Computed values

MACE-MPA-0 (machine-learned potential) predicts that manganese gallium vanadium selenide (Mn3GaVSe8) [R3m] (remark: without LO-TO splitting) has a top zone-centre optical mode of 259 cm⁻¹. MACE-MPA-0 (machine-learned potential) gives RhCoHgAl [F-43m] a K0 of 168 GPa. r²SCAN gives Hf2ZrSiO8 [Cmm2] (on the lattice of Hf2TiSiO8) a hole effective mass (harmonic mean over directions) of 2.134 m_e. PET-OMat-S (machine-learned potential) gives bcc elemental antimony an atomic volume of 27.3 Å^3/atom. As measured, Sb (R-3m) has a volume of 29.96 Å³/atom (4 K, diffraction). LDA gives C3H20N4S10 [Fmm2] (under 1.5 GPa pressure) a calculated lowest direct band-gap energy E_dir of 1.482 eV. vdW-DF-C09 gives BaCuZn2 intermetallic [R-3m] a near-Fermi-level density of states (DOS, window half-width ≈ 0.2 eV) of 0.636 states/eV per atom, a Fermi-surface average of vF of 5.219 10⁵ m/s and an E − E(Cmcm) of 8.73 meV atom⁻¹. B3PW91 predicts that C4H9NO4Se [Pc] (at 3 GPa) has a calculated electronic band gap of 5.32 eV. vdW-DF-C09 predicts that BiCo2AsS2 [P2_1] has a hole effective mass (harmonic mean over directions) of 0.516 m_e. PET-OMat-S (machine-learned potential) gives Ir3Fe3Cu2 intermetallic [Cmmm] ((001)-plane biaxial strain: -3.6%) an atomic volume of 12.5 Å^3/atom. HSE06 gives NbV8Mo intermetallic [C2/m] a near-Fermi-level density of states (DOS, window half-width ≈ 0.2 eV) of 1.013 states/eV per atom. r²SCAN predicts that wurtzite CdSe [P63mc] (-2.4% uniaxial strain along [1-100]) has a hole effective mass (harmonic mean over directions) of 0.276 m_e, a strain energy Es of 2.148 meV atom⁻¹ and a uniaxial normal stress (compression negative) of -0.965 GPa. Measurements on unstrained CdSe (P63mc) find a hole mass of 0.6 m_e. MACE-MPA-0 (machine-learned potential) gives MnAl2TiO6 [R3] (remark: not the ground state; without LO-TO splitting) a top zone-centre optical mode of 680 cm⁻¹. SevenNet-0 (machine-learned potential) predicts that strontium titanium tin oxide (Sr2TiSnO6) [Fm-3m] has an E_form of -2.71 eV atom⁻¹. rev-vdW-DF2 predicts that H4NiO2I2 [Pmna] (under 2.5 GPa pressure) has a R at 589 nm of 25.43 %, a n(589 nm) of 2.333, an optical extinction coefficient at a wavelength of 589 nm of 1.186 and an optical extinction coefficient at a wavelength of 193 nm of 1.212. r²SCAN gives MoTaV4Zr2Ge4 [I4mm] a near-Fermi-level density of states (DOS, window half-width ≈ 0.4 eV) of 0.500 states/eV per atom, a Voigt–Reuss–Hill shear modulus of 74.25 GPa, a Young's modulus (Voigt–Reuss–Hill average) of 195.8 GPa, an elastic constant C11 of 387.7 GPa, an elastic constant C12 of 42.33 GPa and an elastic constant C13 of 103.5 GPa. rVV10 gives C14H14N4O4 [P-1] ((100)-plane biaxial strain: +3%) a strain energy Es of 0.576 meV atom⁻¹ and an average in-plane normal stress (+ tensile, − compressive) of 0.278 GPa. PBEsol gives potassium lanthanum titanium oxide (KLaTi2O6) [Fm-3m] (remark: doubtful) a hole effective mass (harmonic mean over directions) of 1.209 m_e. r²SCAN predicts that Ti4SiC2N3 [R3m] has an E_form of -1.23 eV atom⁻¹. PET-OMat-S (machine-learned potential) predicts that GdY2Ag3In3 intermetallic [Amm2] ((001) in-plane biaxial strain of +1%, no out-of-plane cell relaxation) has a strain energy Es of 2.149 meV atom⁻¹ and an average in-plane normal stress (+ tensile, − compressive) of 1.401 GPa. PET-MAD-S 1.6 (machine-learned potential) gives Sn2Cd2SeTe3 [C2/m] an atomic volume of 29.0 Å^3/atom. r²SCAN predicts that ZrAuPO5 [C2/c] has an atomic volume of 13.9 Å^3/atom. PBEsol predicts that strontium zirconium iron oxide (Sr3ZrFe2O9) [P4/mmm] has an E_form of -2.48 eV atom⁻¹. PBEsol predicts that WPt5 intermetallic [P4/mmm] (under 5 GPa pressure) has a near-Fermi-level density of states (DOS, window half-width ≈ 0.2 eV) of 1.169 states/eV per atom. PET-OMat-S (machine-learned potential) predicts that FePd5 intermetallic [Cmmm] has a Voigt–Reuss–Hill shear modulus of 58.76 GPa, a Young's modulus (Voigt–Reuss–Hill average) of 154.8 GPa, a Poisson's ratio from the Hill-averaged bulk and shear moduli of 0.317, a polycrystalline longitudinal sound velocity of 4.479 km/s, an aggregate shear-wave velocity VS of 2.317 km/s and a Debye characteristic temperature from elastic data of 314.1 K.